Calculated properties

When W2CrO9 (Cmmm) is calculated with DFT-PBEsol, the volume is 14.3 Å³/atom.
When BaSb2O6 (P-31m, No. 162) ((0001) in-plane biaxial strain of -1.2%) is calculated with PW91, the volume is 16.5 Å³/atom. As measured, unstrained BaSb2O6 (P-31m) has a volume of 15.59 Å³/atom (294 K, diffraction).